DFT results

Within optB88-vdW, tetragonal Ti5ZnGa2 [I4/mmm] (remark: doubtful: it includes the strain energy of another functional's geometry) is found to have an E_form of -0.29 eV/atom.

Within r2SCAN-L, tetragonal SbICl6 [P-421m] (remark: doubtful: it includes the strain energy of another functional's geometry) is found to have an E_form of -0.56 eV/atom.

WO2 [C2/c] was studied in r2SCAN+D3(BJ), where its E_form equals -1.93 eV/atom. Experiment gives WO2 (P21/c) a formation enthalpy of -589.6 kJ/mol, or -2.037 eV/atom (298 K, Kubaschewski thermochemical tables).

Within PET-OMat-S (machine-learned potential), orthorhombic Cu2InAlSe4 [Ama2] is found to have an E_form of -0.50 eV/atom.